Calculated properties

r2SCAN+rVV10 run on potassium lanthanum sulfide (KLaS2) in R-3m, No. 166 finished: frequency of the lowest-lying optic mode at the zone centre = 101 cm-1, highest Γ-point phonon frequency including LO–TO splitting = 294 cm-1, ω_min of the polar optical modes = 158 cm-1, Δn(0) = 1.02
DFT-r2SCAN run on cubic antiperovskite BrK3O finished: optical dielectric constant = 2.71
r2SCAN with spin-orbit coupling, by independent particles and with the shift to HSE06's gap, where absorption reaches 1 per μm run on Ca2P2Se6 in P21/c, gap: HSE06, wavelength: 589, thickness: 500 finished: threshold energy hν for an absorption coefficient of 1 per μm including the spin-orbit interaction = 3.28 eV
DFT-HSE06 run on cotunnite-type calcium fluoride (remark: without LO-TO splitting) finished: top zone-centre optical mode = 420 cm-1 [observed: CaF2 (fluorite, Fm-3m): highest zone-centre phonon 323 cm⁻¹ (single crystal, 300 K, Raman spectroscopy)]
DFT-r2SCAN run on Li2O2 in P-1 finished: ε(0) = 9.6
DFT-r2SCAN run on Cu3NbSe2S2 in Cmm2 finished: CBM effective mass = 1.20 m₀
DFT-HSE06 run on CuLiS in Cmme, No. 67 finished: theoretical band gap E_g = 2.37 eV [observed: CuLiS (phase not stated): optical gap 2.5 eV (forbidden direct transition assumed, sputtered film, optical transmission and reflection)]
DFT-r2SCAN run on Be2FePd in I4/mmm, No. 139 finished: maximum local moment m_max = 2.54 μ_B, magnetization = 0.68 T, Fermi-level spin polarization magnitude = 7 %, E(lowest non-FM order) − E(FM) = 5 meV per magnetic atom
PBEsol with the coupling to phonons run on YAgAl2 in R-3m finished: Sommerfeld constant γ = 8.58 mJ/(mol K²)
r2SCAN+rVV10 run on LuBr in R-3m finished: formation energy = -1.35 eV per atom
DFT-r2SCAN run on As4Ir4Na3 in I-43m, No. 217 finished: formation energy = -0.42 eV per atom
the Bethe-Salpeter equation (on r2SCAN's bands) run on sodium hexachloroplumbate (Na2PbCl6) in P312, No. 149 finished: BSE binding energy of the lowest singlet exciton = 1.445 eV, first bright exciton energy above S_1 = 411 meV, total oscillator strength of the lowest bright exciton = 0.10 per nm³, singlet–triplet exchange splitting of the lowest exciton = 232.4 meV
r2SCAN+rVV10 run on Ba3Cl2O5Sc2 in I4/mmm, No. 139 finished: largest Brillouin scattering figure of merit n⁷p²/ρv = 135.4 10⁻⁹ m² s/kg, mean refractive index change per unit pressure = 6.68 10⁻³ per GPa, maximum stress-optic coefficient = 3.99 per TPa, largest longitudinal-mode acousto-optic figure of merit = 6.80 10⁻¹⁵ s³/kg
DFT-r2SCAN run on RbOH·H2O in Cm finished: maximum thickness-extensional electromechanical coupling k_t² = 3.7 %, piezoelectric charge coefficient d_33 along the direction of its maximum = 18.0 pC/N, e_33,max = 0.28 C m⁻², piezoelectric voltage coefficient g_33 along the direction of its maximum = 288.0 mV m/N, piezoelectric d coefficient for hydrostatic loading = 8.9 pC/N, max. piezoelectric shear coefficient d_shear = 24.0 pC/N
r2SCAN, of the electrons alone, at long wavelengths run on ABW-type AlO4RbSi finished: optical refractive index = 1.544, birefringence Δn = 0.005 [observed: refractive index 1.526 (at 589 nm, along c)]
DFT-r2SCAN run on H2Pd2Rh in I4/mmm, No. 139 finished: magnetic moment per atom = 0.23 μ_B/atom
DFT-PBEsol run on Ni2SbTe2 in R3m, No. 160 finished: 300 K nanowire resistivity for a square cross section 8 nm on a side = 34.9 μΩ·cm
rev-vdW-DF2 run on AlBrCl4 in C2/c, No. 15 finished: magnetic moment per atom = 0.00 μ_B/atom
r2SCAN+rVV10 run on SrCaTi2O6 in R3, no spin finished: formation energy = -3.50 eV per atom
DFT-r2SCAN run on BeLiP3Rh6 in P-6m2, No. 187 finished: magnetic moment per atom = 0.00 μ_B/atom
r2SCAN+rVV10 run on potassium tetrabromozincate (K2ZnBr4) in P2_1, No. 4 finished: ρ_calc = 3.43 g/cc, energy relative to competing phases = -18 meV per atom, atomisation energy per atom = 2.95 eV per atom
DFT-r2SCAN run on B2C4K in Amm2, No. 38 finished: magnetic moment per atom = 0.00 μ_B/atom
DFT-r2SCAN run on CaS4Sb2 in R-3m, No. 166 finished: magnetic moment per atom = 0.00 μ_B/atom
PBEsol with the coupling to phonons run on CNNb2 in P6_3/mmc, No. 194 finished: Sommerfeld constant γ = 5.09 mJ/(mol K²)
optB86b-vdW run on PtGeTe3 in R3m finished: V/N = 26.1 Å^3/atom
r2SCAN+rVV10 run on PdThN in P4/nmm finished: largest principal value of the plasma frequency tensor = 4.70 eV, difference between the maximum and minimum plasma frequencies = 3.97 eV
DFT-r2SCAN run on BaH2SeI2 in Pnma finished: V/N = 30.1 Å^3/atom
DD-r2SCANH with spin-orbit coupling run on BiLiO2 in Pccm, No. 49 finished: offset of the lowest direct gap above the band gap computed with DD-r²SCANH = 0.09 eV
r2SCAN+D4 run on BrGeI in Pmmn, No. 59 finished: CBM effective mass = 0.19 m₀
DFT-PBEsol run on Al2AuMg in Cmcm, No. 63 finished: ρ_calc = 6.40 g/cc, Fermi-level density of states = 0.32 per eV per atom
a switching path (energies and Berry phases in r2SCAN+rVV10) run on HgRb6S4 in P6_3mc, No. 186 finished: intrinsic coercive field = 133.0 MV/cm
DFT-r2SCAN run on Lu2CdZn in Fm-3m finished: intrinsic resistivity at 300 K = 17.6 μΩ·cm